How well do first-principles methods describe HoS (Fm-3m)?

Volume: calculated: r²SCAN 20.49 Å³/atom; GGA-PBE 20.67 Å³/atom; r²SCAN+rVV10 20.32 Å³/atom; HSE 20.35 Å³/atom; PET-OMat-S (machine-learned potential) 20.64 Å³/atom | measured: 20.40 Å³/atom (diffraction); 20.36 Å³/atom (diffraction)
Lattice constant a: calculated: GGA-PBE 5.577 Å | measured: 5.457 Å (cubic); 5.465 Å (NaCl type); 5.461 Å (diffraction); 5.438 Å (diffraction)